Task: estimate the DFT (PBE) result for GaScLa2O6 (P4/mmm).
Answer: unit-cell edge length a 4.020 angstrom, lattice parameter c 7.914 angstrom, density ρ 6.342 g cm⁻³ and mean NN distance 2.133 angstrom

Q: What does DFT (PBE) give for VNb3Ti2N6 (Cm) (-1% biaxial strain parallel to (001))?
A: The unit-cell edge length a is 9.641 angstrom, the b lattice parameter is 4.272 angstrom, the lattice parameter c is 6.133 angstrom, the density ρ is 7.055 g cm⁻³, the mean NN distance is 2.092 angstrom and the shortest N–neighbor distance in the first coordination shell is 2.037 angstrom.

Q: What does DFT (PBEsol) give for Sn2AlLiO6 (R3) (+1.2% biaxial strain parallel to (0001))?
A: The unit-cell edge length a is 5.257 angstrom, the lattice parameter c is 13.51 angstrom, the density ρ is 5.658 g cm⁻³, the mean NN distance is 1.979 angstrom, the shortest Li–neighbor distance in the first coordination shell is 2.054 angstrom and the maximum first-shell Li–neighbour separation r_max is 2.054 angstrom.

Q: What does PBE+D3(BJ) give for Sn3GeSe8 (P2/m) (-1% axial strain in the [100] direction)?
A: The unit-cell edge length a is 6.491 angstrom, the b lattice parameter is 3.799 angstrom, the lattice parameter c is 11.99 angstrom, the density ρ is 5.955 g cm⁻³, the mean NN distance is 2.664 angstrom and the shortest Ge–neighbor distance in the first coordination shell is 2.586 angstrom.

Q: What does DFT (PBEsol) give for Ti2Y2O3S3 (P-4m2) (under an applied pressure of 5 GPa)?
A: The unit-cell edge length a is 3.626 angstrom, the lattice parameter c is 12.02 angstrom, the density ρ is 4.389 g cm⁻³, the mean NN distance is 2.182 angstrom, the shortest Ti–neighbor distance in the first coordination shell is 1.877 angstrom and the maximum first-shell Ti–neighbour separation r_max is 2.323 angstrom.

Task: estimate the PBE+D3(BJ) result for PbMg2I6 (R3m) (-1.6% uniaxial strain along [0001]).
Answer: unit-cell edge length a 4.239 angstrom, lattice parameter c 61.78 angstrom, density ρ 5.270 g cm⁻³, mean NN distance 3.025 angstrom, shortest I–neighbor distance in the first coordination shell 2.939 angstrom and maximum first-shell I–neighbour separation r_max 3.197 angstrom

As measured, CoScSi (Pnma) has a = 6.401 Å (powder, Guinier X-ray diffraction, on the paper's own axes).
Q: What does DFT (PBE) give for CoScSi (Pnma)?
A: The unit-cell edge length a is 6.445 angstrom, the b lattice parameter is 3.989 angstrom, the lattice parameter c is 6.835 angstrom, the density ρ is 4.988 g cm⁻³ and the mean NN distance is 2.459 angstrom.

Q: What does DFT (PBEsol) give for TaWC2 (P4/mmm) (+0.75% biaxial strain in the (001) plane)?
A: The unit-cell edge length a is 3.126 angstrom, the lattice parameter c is 4.397 angstrom, the density ρ is 15.03 g cm⁻³, the mean NN distance is 2.199 angstrom, the shortest Ta–neighbor distance in the first coordination shell is 2.199 angstrom and the maximum first-shell Ta–neighbour separation r_max is 2.210 angstrom.

Task: estimate the DFT (PBEsol) result for GaAl2InSc4N8 (P2/m).
Answer: unit-cell edge length a 5.380 angstrom, b lattice parameter 3.085 angstrom, lattice parameter c 10.26 angstrom, density ρ 5.246 g cm⁻³, mean NN distance 2.144 angstrom and interaxial angle β in the conventional cell 99.73 degrees

Task: estimate the DFT (PBE) result for L12 Pd3Mn.
Answer: unit-cell edge length a 3.921 angstrom, density ρ 10.30 g cm⁻³ and mean NN distance 2.773 angstrom

Task: estimate the r2SCAN meta-GGA result for Mo5W3N8 (P3m1) (under an applied pressure of 2 GPa).
Answer: unit-cell edge length a 2.845 angstrom, lattice parameter c 22.94 angstrom, density ρ 11.81 g cm⁻³, mean NN distance 2.151 angstrom, shortest W–neighbor distance in the first coordination shell 2.122 angstrom and maximum first-shell W–neighbour separation r_max 2.253 angstrom

Q: What does r2SCAN meta-GGA give for Ti5Hf3Si8 (Pmm2) (under an applied pressure of 5 GPa)?
A: The unit-cell edge length a is 3.630 angstrom, the b lattice parameter is 7.442 angstrom, the lattice parameter c is 9.038 angstrom, the density ρ is 6.797 g cm⁻³, the mean NN distance is 2.589 angstrom and the shortest Hf–neighbor distance in the first coordination shell is 2.689 angstrom.

Experimentally, Ge2As2Te5 (P-3m1) has a = 4.084, c = 17.01 Å (trigonal) and a density of 6.3 g/cm³ (trigonal, X-ray density).
Q: What does rev-vdW-DF2 give for Ge2As2Te5 (P-3m1)?
A: The unit-cell edge length a is 4.149 angstrom, the lattice parameter c is 16.68 angstrom, the density ρ is 6.232 g cm⁻³, the mean NN distance is 2.915 angstrom, the shortest Te–neighbor distance in the first coordination shell is 2.857 angstrom and the maximum first-shell Te–neighbour separation r_max is 3.028 angstrom.

Task: estimate the rev-vdW-DF2 result for SnNbS2Se2 (P3m1) (-1.6% biaxial strain parallel to (0001)).
Answer: unit-cell edge length a 3.540 angstrom, lattice parameter c 12.30 angstrom, density ρ 5.393 g cm⁻³, mean NN distance 2.570 angstrom, shortest S–neighbor distance in the first coordination shell 2.504 angstrom and maximum first-shell S–neighbour separation r_max 2.562 angstrom

Task: estimate the r2SCAN+D3(BJ) result for Mo2SSe2Te (P3m1) (P3m1 order with 23% unlike pairs).
Answer: unit-cell edge length a 3.324 angstrom, lattice parameter c 13.09 angstrom, density ρ 6.755 g cm⁻³ and mean NN distance 2.522 angstrom

Q: What does DFT (PBEsol) give for Li2Ba2Cd3Sn3 (Cm) (-0.75% biaxial strain in the (100) plane) (remark: doubtful: the k-mesh, or the interpolation on it, may be too coarse)?
A: The unit-cell edge length a is 12.91 angstrom, the b lattice parameter is 4.727 angstrom, the lattice parameter c is 9.394 angstrom, the density ρ is 6.117 g cm⁻³, the mean NN distance is 2.903 angstrom and the shortest Sn–neighbor distance in the first coordination shell is 2.689 angstrom.

Task: estimate the PBE+D3(BJ) result for W2Mo2S3Se5 (P3m1).
Answer: unit-cell edge length a 3.228 angstrom, lattice parameter c 25.05 angstrom, density ρ 7.717 g cm⁻³ and mean NN distance 2.478 angstrom

Task: estimate the DFT (PBE) result for a 2D sheet of MoNbS4.
Answer: unit-cell edge length a 3.280 angstrom, b lattice parameter 5.686 angstrom, mean NN distance 2.432 angstrom and z_max − z_min of the atomic positions 3.127 angstrom

Task: estimate the r2SCAN meta-GGA result for ThCu2N2 (P-3) (under an applied pressure of 6 GPa).
Answer: unit-cell edge length a 6.536 angstrom, lattice parameter c 5.284 angstrom, density ρ 9.865 g cm⁻³, mean NN distance 2.050 angstrom and average Cu-site bond length (2 nearest neighbors) 1.953 angstrom

Q: What does DFT (PBEsol) give for NbScAs2 (P-6m2) (under an applied pressure of 10 GPa)?
A: The unit-cell edge length a is 3.554 angstrom, the lattice parameter c is 12.65 angstrom, the density ρ is 6.906 g cm⁻³, the mean NN distance is 2.568 angstrom, the shortest Sc–neighbor distance in the first coordination shell is 2.566 angstrom and the maximum first-shell Sc–neighbour separation r_max is 2.637 angstrom.

Q: What does DFT (PBE) give for TiHfPb2O6 (Pmm2) (-1% biaxial strain parallel to (001))?
A: The unit-cell edge length a is 4.013 angstrom, the b lattice parameter is 7.932 angstrom, the lattice parameter c is 4.383 angstrom, the density ρ is 8.770 g cm⁻³, the mean NN distance is 2.046 angstrom and the shortest O–neighbor distance in the first coordination shell is 1.761 angstrom.

Task: estimate the DFT (PBEsol) result for Al2Ga4N3P3 (P3m1) (under an applied pressure of 3 GPa).
Answer: unit-cell edge length a 3.469 angstrom, lattice parameter c 17.23 angstrom, density ρ 4.326 g cm⁻³, mean NN distance 2.076 angstrom, shortest Al–neighbor distance in the first coordination shell 2.048 angstrom and maximum first-shell Al–neighbour separation r_max 2.329 angstrom

Q: What does DFT (PBEsol) give for a sheet of Cs2O?
A: The unit-cell edge length a is 4.127 angstrom, the mean NN distance is 2.822 angstrom and the z_max − z_min of the atomic positions is 3.024 angstrom.

Task: estimate the PBE+D3(BJ) result for VSn3S8 (P2/m) (-1.6% uniaxial strain along [010]).
Answer: unit-cell edge length a 6.321 angstrom, b lattice parameter 3.510 angstrom, lattice parameter c 11.32 angstrom, density ρ 4.386 g cm⁻³, mean NN distance 2.483 angstrom and shortest S–neighbor distance in the first coordination shell 2.369 angstrom

Task: estimate the DFT (PBE) result for In3Au5O4 (C2/m) (at 5 GPa).
Answer: unit-cell edge length a 8.361 angstrom, b lattice parameter 6.143 angstrom, lattice parameter c 8.731 angstrom, density ρ 10.40 g cm⁻³, mean NN distance 2.115 angstrom and average Au-site bond length (2 nearest neighbors) 2.042 angstrom

Experimentally, ZrSiTe (P4/nmm) has a = 3.69, c = 9.496 Å (tetragonal, single crystal) and a density of 6.309 g/cm³ (tetragonal, X-ray density from lattice parameters).
Q: What does PBE+D3(BJ) give for ZrSiTe (P4/nmm)?
A: The unit-cell edge length a is 3.715 angstrom, the lattice parameter c is 8.916 angstrom, the density ρ is 6.664 g cm⁻³, the mean NN distance is 2.774 angstrom, the shortest Zr–neighbor distance in the first coordination shell is 2.799 angstrom and the maximum first-shell Zr–neighbour separation r_max is 2.896 angstrom.

Q: What does PBE+D3(BJ) give for HgCdI4 (P-4m2) (-1.5% biaxial strain parallel to (001))?
A: The unit-cell edge length a is 4.334 angstrom, the lattice parameter c is 12.73 angstrom, the density ρ is 5.698 g cm⁻³, the mean NN distance is 2.821 angstrom, the shortest Hg–neighbor distance in the first coordination shell is 2.831 angstrom and the maximum first-shell Hg–neighbour separation r_max is 2.831 angstrom.

Task: estimate the DFT (PBE) result for Al2LuYO6 (P-3m1).
Answer: unit-cell edge length a 3.430 angstrom, lattice parameter c 11.48 angstrom, density ρ 5.873 g cm⁻³ and mean NN distance 1.941 angstrom

Q: What does DFT (PBEsol) give for Ge3Si7 (Imm2) (-1.6% biaxial strain parallel to (001))?
A: The unit-cell edge length a is 3.827 angstrom, the b lattice parameter is 3.829 angstrom, the lattice parameter c is 27.80 angstrom, the density ρ is 3.380 g cm⁻³, the mean NN distance is 2.355 angstrom and the shortest Si–neighbor distance in the first coordination shell is 2.342 angstrom.

As measured, TiBaO3 (P4mm) has a = 3.993, c = 4.037 Å (295 K, powder XRD) and a density of 6.02 g/cm³ (300 K).
Task: estimate the DFT (PBEsol) result for tetragonal TiBaO3 (P4mm).
Answer: unit-cell edge length a 3.968 angstrom, lattice parameter c 4.070 angstrom, density ρ 6.045 g cm⁻³ and mean NN distance 2.089 angstrom

In experiments on Y2O3 (cubic, Ia-3), the density is 5.03 g/cm³ (X-ray density).
Q: What does DFT (PBEsol) give for A-type Y2O3 (P-3m1)?
A: The unit-cell edge length a is 3.637 angstrom, the lattice parameter c is 5.783 angstrom, the density ρ is 5.660 g cm⁻³ and the mean NN distance is 2.257 angstrom.

Q: What does DFT (PBEsol) give for Cu3Co (C2/m)?
A: The unit-cell edge length a is 8.323 angstrom, the b lattice parameter is 2.456 angstrom, the lattice parameter c is 4.393 angstrom, the density ρ is 9.345 g cm⁻³, the mean NN distance is 2.456 angstrom and the interaxial angle β in the conventional cell is 98.99 degrees.